First-principles data

When GeSi2O6 (C2) (-1% biaxial strain in the (001) plane) is calculated with HSE06@PBE, the computed minimum direct band gap is 6.703 eV.
We ran SevenNet-l3i5 (machine-learned potential) on fcc Co and found that its modulus of rigidity (Hill average) is 63.02 GPa, its polycrystalline Young's modulus (Hill) is 156.1 GPa, its C11 is 131.9 GPa, its C12 is 83.30 GPa, its C44 is 116.8 GPa and its ν_VRH is 0.238. In experiments on it, the Young's modulus is 199.7 GPa (β (fcc), 298 K), the C11 is 225 GPa (298 K), the C12 is 160 GPa (298 K), the C44 is 92 GPa (298 K) and the Poisson's ratio is 0.337 (β (fcc), 298 K). In experiments on Co (P63/mmc), the shear modulus is 75 GPa.